Calculated properties

- Hg2GeSe4 (C2, No. 5): r²SCAN calculated bandgap 0.76 eV [experiment: Hg2GeSe4 (I-4): optical gap = 1.17 eV (at an unstated temperature, by diffuse reflectance)]
- CdMnSe2 (Cm, No. 8), uniaxial [001] strain of +0.75%: PBE0 net magnetic moment μ 0.00 Bohr magnetons per atom
- gamma-copper monochloride, biaxially strained by +1.5% in the (110) plane, cell otherwise fixed: GFN1-xTB (tight binding) calculated direct band gap 1.733 eV [experiment: unstrained CuCl (F-43m): band gap = 3.3 eV]
- Pb6SeTe5 (P2/m), +3% shear strain between [100] and [001]: GGA-PBEsol me* 0.12 m₀
- V3Mn (Cmmm, No. 65): PBE+rVV10L density of states within about 0.2 eV of the Fermi energy 0.967 states/eV per atom
- BeZn2SSe2 (P3m1, No. 156): PET-OMat-S (machine-learned potential) frequency of the lowest Γ-point optical mode (negative values denote imaginary frequencies) 50.56 cm^-1
- CaCu2O2 (I4_1/amd, No. 141): GGA-PBE mean atomic volume 13.5 Å^3/atom
- Rb3HI2 (P4/mmm, No. 123): PBE+D3 mean atomic volume 49.5 Å^3/atom